Simulation summary

compound  symmetry  system  functional  result  lab value
ordered Ba₀.₅Sr₀.₅HfO₃  P4/mmm  -  TPSS  calculated band gap 3.7 eV  -
AuAg3Sn4  C2/m  -  DFT (PBEsol)  density 9.196 g/cm³; mean distance to the nearest neighbour 2.792 Å; lattice constant a 13.37 Å; lattice constant b 4.327 Å; lattice constant c 7.511 Å; β of the conventional cell 124.2 °  -
H₂ScV  Pmmm  -  PET-MAD-S 1.6 (machine-learned potential)  formation energy -0.2 eV per atom  -
ordered Sb₂S₁.₅Te₁.₅  C2/m  [001] axis strained uniaxially by -2.4%  SevenNet-0+D3(BJ) (machine-learned potential)  volume 28 Å³ per atom  -
Al₄Ir₂NiRh  P4mm  -  SevenNet-0 (machine-learned potential)  bulk modulus 185 GPa  -
ZrNb2H4  I41/a  -  MACE-MPA-0 (machine-learned potential)  elastic constant C44 65.33 GPa  -
InSb₃Te₆  -  2D form  DFT (PBEsol)  calculated band gap 0.3 eV  -
Al₃As₂Ga₃N₃P  P31m  -3.6% (0001) biaxial strain, out-of-plane dimension fixed  WC  density of states within about 0.4 eV of the Fermi level 0.140 states/eV per atom  -
CaCdSn  P-62m  +3.38% shear strain between [11-20] and [1-100]  PET-MAD-S 1.6 (machine-learned potential)  energy relative to the unstrained cell 2.591 meV/atom; shear stress 0.959 GPa  -
ordered TiPtS₃.₅Se₀.₅  Cm  -  PET-OMat-S (machine-learned potential)  lowest optical phonon at the zone centre (negative if imaginary) 79.92 cm⁻¹  -
antimony sulfobromide  Pnma  +2.25% (001) biaxial strain  PBE+D3(BJ)  lattice constant a 8.365 Å; lattice constant b 4.018 Å; lattice constant c 9.517 Å; density 4.853 g/cm³; mean distance to the nearest neighbour 2.648 Å; shortest distance from Sb to its first shell of neighbours 2.504 Å  SbSBr (Pnma): a = 8.178, b = 3.934, c = 9.7 Å (diffraction, on the paper's own axes); unstrained SbSBr (Pnma): density 4.94 g/cm³ (298 K, X-ray)
Ge5Se2Te3  R-3m  at 1.5 GPa  hybrid DFT (HSE06)  calculated band gap 0.4 eV  -
CuH₂InO₂  P4̄m2  -  BLYP  volume 12 Å³ per atom  -
ordered Hg₀.₂Zn₀.₈S  R3m  -  SevenNet-0 (machine-learned potential)  shear modulus (Hill average) 25.38 GPa; Young's modulus (Hill average) 67.25 GPa; elastic constant C11 99.36 GPa; elastic constant C12 50.24 GPa; elastic constant C13 40.39 GPa; elastic constant C33 116.2 GPa  -
Cs₂F₆NiTl  Fm3̄m  at 15 GPa  RPBE  volume 16 Å³ per atom  -
GeO₆Si₂  C222  [100] axis strained uniaxially by +1%  DFT (PBEsol)  volume 15 Å³ per atom  -